HfNiSi2 in Pmma by SevenNet-l3i5 (machine-learned potential) → volume 14.9 Å³/atom
scandium orthoaluminate in No. 146, R3 ordered phase, 62% dissimilar pairs by MACE-MPA-0 (machine-learned potential) → volume 10.3 Å³/atom; vs lab value: ScAlO3 (Pnma): volume 9.30 Å³/atom (diffraction)
chalcopyrite cadmium tin diarsenide by DFT (LDA) → volume 27.0 Å³/atom
IrPt2Ni5Si8 in No. 6, under biaxial strain of +2.4% in the (001) plane by DFT-PBEsol → volume 13.3 Å³/atom
cubic strontium titanium oxide, under uniaxial strain of +2% in the [001] direction by DFT-PBE → volume 12.4 Å³/atom; vs lab value: unstrained SrTiO3 (Pm-3m): volume 11.91 Å³/atom (diffraction)
Ag2TaNbO6 in No. 146, under biaxial strain of +1.5% in the (0001) plane by DFT-PBEsol → volume 12.1 Å³/atom
wurtzite InP in P63mc by DFT (r2SCAN) → volume 25.7 Å³/atom; vs lab value: InP (F-43m): volume 25.03 Å³/atom (diffraction)
Y6ScInN8 in No. 12 by PET-OMat-S (machine-learned potential) → volume 14.1 Å³/atom
Ga2SeS in No. 187 by PET-OMAD-S+D3(BJ) (machine-learned potential) → volume 21.6 Å³/atom
IrCuAl2 in No. 123 by DFT (LDA) → volume 12.9 Å³/atom
NaBiF2Br2 in No. 99, under biaxial strain of +1% in the (001) plane by DFT-PBEsol → volume 19.5 Å³/atom
Tl2FeF5 in No. 15 by PBE+U → volume 18.8 Å³/atom